First-principles data

When KCuO (Cmcm, orthorhombic) is calculated with HSE06, the cell volume per atom is 22.0 Å^3/atom. Experimentally, KCuO (I-4m2) has a volume of 19.82 Å³/atom (diffraction).

We ran r2SCAN with independent particles and HSE06's gap on Ca$_4$SnTe$_5$ (I4/m, tetragonal) (gap: HSE06, wavelength: 589, thickness: 500) and found that its polarization-dependent absorption edge shift is 0.86 eV, its optical absorption coefficient α at 589 nm is 15.65 per μm, its photovoltaic efficiency limit for an absorber thickness of 500 nm is 26.3 % and its electronic contribution to the relative permittivity at the independent-particle level is 8.50.